Benchmark for Nd2Zn3Ge6 (Cmcm)

Volume
- experiment: 19.53 Å³/atom (293 K, diffraction)
- calculated, r²SCAN: 19.68 Å³/atom